[HSE] V (Im-3m), -2% biaxial strain in the (111) plane: atomic volume = 13.1 Å³ per atom [measured: unstrained V (Im-3m): volume = 13.86 Å³/atom (diffraction)]
[r²SCAN] Ta4VWMn2 (P4/mmm, no. 123), biaxially strained by +3% in the (001) plane: atomic volume = 15.8 Å³ per atom
[PET-OMat-S+D3(BJ) (machine-learned potential)] CdS (R3m, no. 160), uniaxial [1-100] strain of +1.5%: atomic volume = 25.3 Å³ per atom [measured: unstrained CdS (F-43m): volume = 24.81 Å³/atom (diffraction)]
[rev-vdW-DF2] InSb3S2Te4 (Pm, no. 6), biaxially strained by +1% in the (001) plane: atomic volume = 30.1 Å³ per atom
[GGA-PBEsol] Ga4AlN2As3 (Imm2, no. 44): atomic volume = 17.2 Å³ per atom
[HSE] Co6AlGaSi4 (P6/mmm, no. 191) (remark: doubtful): atomic volume = 12.7 Å³ per atom
[GGA-PBEsol] Zn5CdS2Se4 (P1, no. 1): atomic volume = 22.2 Å³ per atom
[LAK] Ta2Ga (I4/mmm, no. 139): atomic volume = 17.7 Å³ per atom
[HSE] La4Pd3Rh (P-1), -1% biaxial strain in the (001) plane: atomic volume = 25.0 Å³ per atom
[r²SCAN] CaAu4In2 (I4/mmm, no. 139): atomic volume = 20.8 Å³ per atom
[HISS] InAl3N3Sb (Cm, no. 8): atomic volume = 16.1 Å³ per atom
[EAM (force field)] FeNiCu2 (I-4m2, no. 119): atomic volume = 11.7 Å³ per atom
[rev-vdW-DF2] TaW3Se6Te2 (P-6m2, no. 187): atomic volume = 21.9 Å³ per atom
[OFR2] Zr3W2 (I4/mmm, no. 139), uniaxial [001] strain of -0.8%: atomic volume = 19.3 Å³ per atom
[r²SCAN] Cd3Se2S (Pm): atomic volume = 27.7 Å³ per atom
[r²SCAN] Sc4Te3Se (Cmmm, no. 65): atomic volume = 24.3 Å³ per atom
[GGA-PBEsol] Gd3TiO (P-4m2, no. 115) (remark: doubtful): atomic volume = 21.4 Å³ per atom
[r²SCAN] AuCuBi2O2Se2 (P-4m2, no. 115): atomic volume = 18.3 Å³ per atom
[r²SCAN] Sb2S3 (R-3c) (remark: doubtful: it relaxed to a cell whose proportions differ from the given one's by over 8%): atomic volume = 28.1 Å³ per atom [measured: Sb2S3 (Pnma): volume = 24.25 Å³/atom (diffraction)]
[rVV10] CClN (I4mm, no. 107), at 1.5 GPa: atomic volume = 19.7 Å³ per atom [measured: CClN (Pmmn) at ambient pressure: volume = 21.63 Å³/atom (diffraction)]
[MACE-MPA-0 (machine-learned potential)] Li2MgC2O6 (R-3, no. 148): atomic volume = 9.6 Å³ per atom
[SevenNet-l3i5 (machine-learned potential)] corundum-type Mg4Ta2O9, biaxially strained by -1% in the (11-20) plane: atomic volume = 11.0 Å³ per atom [measured: unstrained Mg4Ta2O9 (P-3c1): volume = 10.82 Å³/atom (diffraction)]
[GGA-PBEsol] SrFe2Se4 (I4/m, no. 87), biaxially strained by +2.4% in the (001) plane: atomic volume = 22.0 Å³ per atom
[GGA-PBEsol] Zn2SbTi3O8 (R-3m): atomic volume = 11.4 Å³ per atom
[EAM (force field)] Pd2Co3Ni2 (R3m, no. 160), biaxially strained by -1% in the (11-20) plane: atomic volume = 12.2 Å³ per atom
[PET-MAD-S 1.6 (machine-learned potential)] Ga2Al2N3P (R3m, no. 160), biaxially strained by -1% in the (0001) plane: atomic volume = 12.5 Å³ per atom
[PET-OMAD-S (machine-learned potential)] Mo8Cr (I4/mmm, no. 139): atomic volume = 14.9 Å³ per atom
[GGA-PBEsol] Ni4Sn3Sb (C2/c, no. 15): atomic volume = 16.7 Å³ per atom
[GGA-PBEsol] Y2Si2O7 (Fd-3m, no. 227), uniaxial [110] strain of -0.5%: atomic volume = 10.0 Å³ per atom [measured: unstrained Y2Si2O7 (C2/m): volume = 12.92 Å³/atom (280 K, diffraction)]
[r²SCAN] MnIn2SnO6 (R3, no. 146), biaxially strained by -1.5% in the (10-10) plane: atomic volume = 12.2 Å³ per atom
[GGA-PBEsol] Cu2InBTe4 (I-4, no. 82): atomic volume = 25.2 Å³ per atom
[GGA-PBEsol] SrMgSn2Se4 (Cmmm): atomic volume = 25.6 Å³ per atom